Computed values

Within GGA-PBEsol, Cs2AgAuCd2Se4 in C2/m is found to have a volume of 29.8 Å³ per atom.

Within r2SCAN meta-GGA, Ca3SiO in Imma (ε_[010] = -2.4%, uniaxial) is found to have a volume of 20.4 Å³ per atom. Experimentally, unstrained Ca3SiO (Pnma) has a volume of 20.98 Å³/atom (diffraction).

ZrSSe in P3m1 (+3% biaxial strain in the (0001) plane) was studied in rev-vdW-DF2, where its volume equals 25.0 Å³ per atom.

Within HSE06 hybrid DFT, BaPdLi2 in R-3m is found to have a volume of 25.9 Å³ per atom.

Within rVV10, BiSeBr in P21/m is found to have a volume of 32.4 Å³ per atom.

Within GGA-PBEsol, AgSnGaF6 in P312 (-1% biaxial strain in the (11-20) plane) is found to have a volume of 15.0 Å³ per atom.

Within SevenNet-0 (machine-learned potential), ZnGaAlSO3 in P1 is found to have a volume of 14.8 Å³ per atom.

MgZn2O3 in I4/mmm (under an applied pressure of 3 GPa) was studied in PET-MAD-S 1.6 (machine-learned potential), where its volume equals 9.4 Å³ per atom.